| Crystal | Symmetry | Method | Remark | Result | measured |
|---|---|---|---|---|---|
| hollandite-type KO<sub>8</sub>V<sub>4</sub> | - | r²SCAN | - | maximum local magnetic moment 0.99 μB; magnetisation μ<sub>0M</sub> 0.41 T; magnitude of the spin polarization at the Fermi level 100 %; E(lowest non-FM order) − E(FM) 16 meV per magnetic atom | - |
| Nd2NiO4 | Cmce | r2SCAN+U | 4f moments left out | maximum local magnetic moment 1.61 μB; magnetisation μ<sub>0M</sub> 0.00 T; E(lowest non-FM order) − E(FM) -120 meV per magnetic atom | Nd2NiO4 (low-temperature tetragonal (LTT) Ruddlesden-Popper, P42/ncm): ordered moment 3.2 μB (powder, for Nd, 1.5 K, earlier experiment) |